Computed values

Compound; Symmetry; Case; Method; Remark; Result; experimental value
Ag2MgHgF6; R-3, rhombohedral; -; QSGW; -; calculated minimum direct band gap 5.627 eV; -
K2TlVSe4; I-42m, tetragonal; under an applied pressure of 1 GPa; HSE06; -; calculated minimum direct band gap 2.176 eV; -
RbKO; F-43m, cubic; -; SevenNet-0 (machine-learned potential); without LO-TO splitting; highest-frequency Γ mode without LO–TO splitting 148 cm^-1; -
NbGaN2; P3m1, trigonal; -; HISS+SOC; -; average volume per atom 12.2 Å³ per atom; -
CuZr2N; R-3m, rhombohedral; -; HISS; -; calculated band gap 0.00 eV; -
In4P2AsSb; P3m1, trigonal; -; PET-OMat-S (machine-learned potential); without LO-TO splitting; highest-frequency Γ mode without LO–TO splitting 293 cm^-1; -
NbWCN; Pmn2_1, orthorhombic; -; PET-OMAD-S (machine-learned potential); -; average volume per atom 10.5 Å³ per atom; -
AgSbAs2; I-42d, tetragonal; -; MACE-MPA-0 (machine-learned potential); without LO-TO splitting; highest-frequency Γ mode without LO–TO splitting 200 cm^-1; -
MgCd2BeTe4; Pm, monoclinic; -; r²SCAN; -; electron effective mass m* 0.15 m0; -
NbCo2Cu; P4/mmm, tetragonal; -; SevenNet-0 (machine-learned potential); doubtful: it relaxed to a cell whose proportions differ from the given one's by over 8%; average volume per atom 12.5 Å³ per atom; -
BaMgPt2Al; I-4m2, tetragonal; -; PBEsol; -; "lowest zone-center optical phonon frequency (negative if imaginary) 84.43 cm^-1; phonon contribution to the basal-plane electrical resistivity at 300 K 14.96 μΩ·cm; c-axis electron-phonon resistivity at 300 K 16.95 μΩ·cm; EPC constant λ 0.307; mean free path of electrons at 300 K 9.986 nm"; -
Cs3AgTe; P63/m; -1.5% uniaxial strain along [0001]; r²SCAN; doubtful; average DOS within approximately ±0.2 eV of the Fermi level 0.353 states/eV per atom; -
Ag2Se; P212121; -; PBEsol; without LO-TO splitting; highest-frequency Γ mode without LO–TO splitting 186 cm^-1; -
Ba2MgS2I2; I4/mmm, tetragonal; -; SevenNet-0 (machine-learned potential); -; formation energy per atom -1.87 eV atom⁻¹; -
2H-CrS2; -; -; r2SCAN+rVV10; -; highest Gamma-point phonon wavenumber of the calculated cell 521.9 cm^-1; -
Be3MgSeTe3; R3m, rhombohedral; under uniaxial strain of -2.4% in the [0001] direction, other dimensions fixed; PET-OMat-S (machine-learned potential); without LO-TO splitting; highest-frequency Γ mode without LO–TO splitting 547 cm^-1; -
Mg2HgO3; C2/m, monoclinic; -; PBEsol; -; average volume per atom 11.8 Å³ per atom; -
YSc2GaN4; Pmm2, orthorhombic; fixed YIn2GaN4 cell; HSE06; -; calculated band gap 3.50 eV; -
MoSSe; Cm; +0.75% biaxial strain in the (100) plane; rVV10; without LO-TO splitting; highest-frequency Γ mode without LO–TO splitting 407 cm^-1; MoSSe (Janus 2H-type monolayer, P3m1): highest zone-centre phonon = 444 cm⁻¹ (monolayer, 10 K, Raman)
MgTi5; P-6m2, hexagonal; under an applied pressure of 10 GPa; LDA; -; average DOS within approximately ±0.2 eV of the Fermi level 0.959 states/eV per atom; -
Zr8Pd; I4/mmm, tetragonal; -; PBEsol; -; "elastic modulus C33 125.1 GPa; elastic modulus C44 32.77 GPa; polycrystalline Poisson's ratio ν (Hill average) 0.393; v_L (polycrystal) 4.325 km s⁻¹; v_t (polycrystal) 1.816 km s⁻¹; Debye temperature from elastic constants 221.9 K"; -
SbInSe2; R-3m; -; PET-OMAD-S (machine-learned potential); -; bulk modulus 48 GPa; -
CuTlO2; R-3m; -; HISS; -; average volume per atom 14.7 Å³ per atom; -
Ga2PSb; R3m, rhombohedral; (0001) in-plane biaxial strain of +2.4%; BEEF-vdW; -; calculated band gap 0.00 eV; -
CsLiCdO2; C2/m, monoclinic; -; HSE06; -; lowest zone-center optical phonon frequency (negative if imaginary) 24.98 cm^-1; -
Ta2SiC; Immm, orthorhombic; -; r²SCAN; -; lowest zone-center optical phonon frequency (negative if imaginary) 81.75 cm^-1; -
Li2AgBiS4; I-42m, tetragonal; -; MACE-MPA-0 (machine-learned potential); -; "elastic modulus C44 13.55 GPa; polycrystalline Poisson's ratio ν (Hill average) 0.386; v_L (polycrystal) 3.258 km s⁻¹; v_t (polycrystal) 1.404 km s⁻¹; Debye temperature from elastic constants 165.3 K"; -
AgBS2; I-42d; -; HSE06; -; calculated minimum direct band gap 3.153 eV; -
wurtzite HgS; P63mc; -; rev-vdW-DF2; -; average volume per atom 26.4 Å³ per atom; HgS (F-43m): volume = 25.05 Å³/atom (diffraction)
CaPd2Ga3; P6/mmm, hexagonal; -; r2SCAN+SOC; -; formation energy per atom -0.68 eV atom⁻¹; -
W3PN2; R32, rhombohedral; -; RPA@r2SCAN; -; formation energy per atom 0.08 eV atom⁻¹; -
Y2AsN; P4/mmm; -; r²SCAN; -; lowest zone-center optical phonon frequency (negative if imaginary) -187.6 cm^-1; -